Simulation summary

Task: estimate the SevenNet-l3i5 (machine-learned potential) result for Cu2InScO4 in P-3m1, No. 164.
Answer: elastic constant C44 19.59 GPa, Poisson's ratio (Hill average) 0.364, longitudinal speed of sound in a polycrystal 5.741 km/s, transverse speed of sound in a polycrystal 2.658 km/s and elastic Debye temperature 373.3 K

Q: What does MACE-MPA-0 (machine-learned potential) give for CaAu2Se4 in I4_1/a, No. 88?
A: The elastic constant C44 is 12.56 GPa, the Poisson's ratio (Hill average) is 0.380, the longitudinal speed of sound in a polycrystal is 2.910 km/s, the transverse speed of sound in a polycrystal is 1.280 km/s and the elastic Debye temperature is 146.3 K.

Q: What does MACE-MPA-0 (machine-learned potential) give for Na2CdSnO4 in P-6m2, No. 187?
A: The elastic constant C44 is 32.75 GPa, the Poisson's ratio (Hill average) is 0.343, the longitudinal speed of sound in a polycrystal is 4.523 km/s, the transverse speed of sound in a polycrystal is 2.213 km/s and the elastic Debye temperature is 297.2 K.

Q: What does PBEsol give for InGaSb2 in P3m1, No. 156?
A: The elastic constant C44 is 19.78 GPa.

Task: estimate the PBEsol result for face-centered cubic palladium.
Answer: elastic constant C44 77.13 GPa, Poisson's ratio (Hill average) 0.382, longitudinal speed of sound in a polycrystal 4.771 km/s, transverse speed of sound in a polycrystal 2.086 km/s and elastic Debye temperature 287.0 K
Measurements on it find a C44 of 71.7 GPa (single crystal), a Poisson's ratio of 0.39 (296 K, annealed), a longitudinal speed of sound of 4540 m/s, or 4.54 km/s (fcc, 293 K), a transverse speed of sound of 1.958 km/s (298 K, quasi-isotropic) and a Debye temperature of 278.3 K (polycrystal, calorimetric, Heat capacity at 1.4-4.2 K).

Q: What does PET-OMat-S (machine-learned potential) give for CrNbCN in R3m?
A: The elastic constant C44 is 42.68 GPa, the Poisson's ratio (Hill average) is 0.353, the longitudinal speed of sound in a polycrystal is 7.251 km/s, the transverse speed of sound in a polycrystal is 3.454 km/s and the elastic Debye temperature is 534.5 K.

Q: What does MACE-MPA-0+D3(BJ) (machine-learned potential) give for CdZnSn2O6 in R3, No. 146?
A: The elastic constant C44 is 25.43 GPa, the Poisson's ratio (Hill average) is 0.363, the longitudinal speed of sound in a polycrystal is 5.405 km/s, the transverse speed of sound in a polycrystal is 2.507 km/s and the elastic Debye temperature is 363.5 K.

Task: estimate the PET-OMat-S (machine-learned potential) result for hexagonal close-packed rhenium.
Answer: elastic constant C44 140.9 GPa, Poisson's ratio (Hill average) 0.313, longitudinal speed of sound in a polycrystal 5.025 km/s, transverse speed of sound in a polycrystal 2.619 km/s and elastic Debye temperature 353.5 K
In the lab, it shows a C44 of 161 GPa (hexagonal, single crystal, 298 K), a Poisson's ratio of 0.29 (single crystal, Hill average of measured single-crystal constants), a longitudinal speed of sound of 5.3 km/s (polycrystal), a transverse speed of sound of 2930 m/s (hcp) and a Debye temperature of 416 K (low-temperature value).

Q: What does LDA give for LaZn in Pm-3m, No. 221?
A: The elastic constant C44 is 41.48 GPa, the Poisson's ratio (Hill average) is 0.299, the longitudinal speed of sound in a polycrystal is 3.690 km/s, the transverse speed of sound in a polycrystal is 1.974 km/s and the elastic Debye temperature is 227.2 K.

Task: estimate the PBE result for Ag3NbS4 in P-43m, No. 215.
Answer: elastic constant C44 8.35 GPa, Poisson's ratio (Hill average) 0.304, longitudinal speed of sound in a polycrystal 3.321 km/s, transverse speed of sound in a polycrystal 1.762 km/s and elastic Debye temperature 193.5 K

Task: estimate the EAM (force field) result for TiNiAl2 in P3m1, No. 156.
Answer: elastic constant C44 22.34 GPa and Poisson's ratio (Hill average) 0.338

Task: estimate the rigid-ion Morse (force field) result for BaCaZr2O6 in P4/mmm, No. 123.
Answer: elastic constant C44 65.71 GPa, Poisson's ratio (Hill average) 0.273, longitudinal speed of sound in a polycrystal 7.708 km/s, transverse speed of sound in a polycrystal 4.307 km/s and elastic Debye temperature 586.8 K

Task: estimate the PBEsol result for zirconium monosilicide (ZrSi) in Fm-3m, No. 225.
Answer: elastic constant C44 21.54 GPa

Task: estimate the PBEsol result for rutile stannic oxide.
Answer: elastic constant C44 89.11 GPa
In experiments on it, the C44 is 103 GPa (single crystal, ultrasonic pulse superposition).

Q: What does PET-OMat-S (machine-learned potential) give for WSiC2 in P3m1, No. 156?
A: The elastic constant C44 is 46.06 GPa, the Poisson's ratio (Hill average) is 0.347, the longitudinal speed of sound in a polycrystal is 6.170 km/s, the transverse speed of sound in a polycrystal is 2.984 km/s and the elastic Debye temperature is 440.1 K.

Task: estimate the r2SCAN result for delta-niobium mononitride.
Answer: elastic constant C44 73.58 GPa, Poisson's ratio (Hill average) 0.328, longitudinal speed of sound in a polycrystal 7.725 km/s, transverse speed of sound in a polycrystal 3.910 km/s and elastic Debye temperature 591.7 K
In the lab, NbN (Fm-3m) shows a C44 of 117 GPa (295 K, neutron scattering), a Poisson's ratio of 0.26 (sound velocity) and a Debye temperature of 363 K (calorimetric, heat capacity). In the lab, NbN (hexagonal epsilon-NbN, P63/mmc) shows a longitudinal speed of sound of 8.77 km/s (ceramic, 300 K, ultrasonic interferometry) and a transverse speed of sound of 4.91 km/s (ceramic, 300 K, ultrasonic interferometry).